Calculated properties

Ba2SrTi3O9 (P-3m1), -3% uniaxial strain along [11-20] / MACE-MPA-0 (machine-learned potential) / V/N: 12.6 A^3/atom
GaAl5N6 (P31m), +2% biaxial strain in the (11-20) plane / DFT-PBE / V/N: 11.1 A^3/atom
Zn3SeTe2 (C222_1) / MACE-MPA-0 (machine-learned potential) / V/N: 27.6 A^3/atom
ordered SnSe0.75S1.25 (Cm) / PET-OMAD-S+D3(BJ) (machine-learned potential) / V/N: 22.0 A^3/atom
BaZnGeSb2 (P-6m2) / DFT (LDA) / V/N: 30.7 A^3/atom
Si3C5 (P-43m) / DFT-PBE / V/N: 9.3 A^3/atom
ordered Mg0.5Zn0.5O (P-4m2), +1.2% biaxial strain in the (100) plane / RPBE / V/N: 12.8 A^3/atom
CsRbMnHgF6 (P42/mmc) / PBE+U / V/N: 18.0 A^3/atom
ordered Ta0.5Nb0.5Se4 (P422), -2.25% biaxial strain in the (001) plane / DFT-PBE / V/N: 22.3 A^3/atom
WMoS2Te2 (P3m1), -1.5% biaxial strain in the (0001) plane / PBE+D3(BJ) / V/N: 20.1 A^3/atom
ordered Si0.5Ge0.5 (P3m1) / GFN1-xTB (tight binding) / V/N: 23.1 A^3/atom
ordered Ge2.5Si0.5N4 (I-4) / DFT-PBE / V/N: 11.4 A^3/atom
Cu2In2SnSb (P-4m2) / SevenNet-0 (machine-learned potential) / V/N: 22.7 A^3/atom
Zr2MnCoSe2 (R3m), -1% biaxial strain in the (0001) plane / DFT-PBE / V/N: 16.7 A^3/atom
2H-tungsten(IV) selenide / rev-vdW-DF2 / V/N: 20.6 A^3/atom; vs measured: volume 20.15 Å³/atom (diffraction)
Er6MnSi2S14 (P3) / DFT-PBE / V/N: 20.4 A^3/atom
GeZrO4 (P21/m) / rigid-ion Morse (force field) (remark: doubtful: it relaxed to a cell whose proportions differ from the given one's by over 8%) / V/N: 12.0 A^3/atom; vs measured: GeZrO4 (I41/a): volume 10.41 Å³/atom (diffraction)
1T-titanium(IV) selenide, -2% biaxial strain in the (0001) plane / rev-vdW-DF2 / V/N: 20.8 A^3/atom; vs measured: unstrained TiSe2 (P-3m1): volume 21.80 Å³/atom (diffraction)
ordered PbHf0.5Ti0.5O3 (P4mm) / PW91 / V/N: 13.7 A^3/atom
In2Al3NAs4 (R3m) / PET-MAD-S 1.6 (machine-learned potential) / V/N: 22.3 A^3/atom
AlBN2 (P3m1), -1% biaxial strain in the (0001) plane / PET-MAD-S 1.6 (machine-learned potential) / V/N: 8.1 A^3/atom
stishovite (SiO2) (P42/mnm), at 8 GPa / non-SCC DFTB (tight binding) / V/N: 7.4 A^3/atom; vs measured: SiO2 (P42/mnm) at ambient pressure: volume 7.77 Å³/atom (diffraction)
ordered Ge0.75Sn0.25 (R3m), +3% uniaxial strain along [11-20] / DFT-PBE / V/N: 27.4 A^3/atom
Fe8Co7Ni (P4/mmm), -1% biaxial strain in the (001) plane / PET-OMat-S (machine-learned potential) / V/N: 11.4 A^3/atom
rock-salt zirconium monoarsenide / SevenNet-0 (machine-learned potential) / V/N: 20.6 A^3/atom; vs measured: ZrAs (P63/mmc): volume 20.16 Å³/atom (diffraction)
Ni5AuSn2 (Amm2) / DFT-PBE / V/N: 14.0 A^3/atom
Ge5Si3 (P3m1) / GFN1-xTB (tight binding) / V/N: 23.5 A^3/atom
GeSi2N4 (Pm), at 10 GPa / GFN1-xTB (tight binding) / V/N: 11.1 A^3/atom
cubic perovskite barium zirconium oxide / AM05 / V/N: 14.7 A^3/atom; vs measured: volume 14.73 Å³/atom (diffraction)
VGe3 (Pm-3n), +1.6% uniaxial strain along [111] / DFT-PBEsol / V/N: 15.7 A^3/atom
GdFe4As12 (Im-3) / PBE+U / V/N: 17.1 A^3/atom
FeMn2CSn (P4/mmm), at 2 GPa / SevenNet-0 (machine-learned potential) / V/N: 11.8 A^3/atom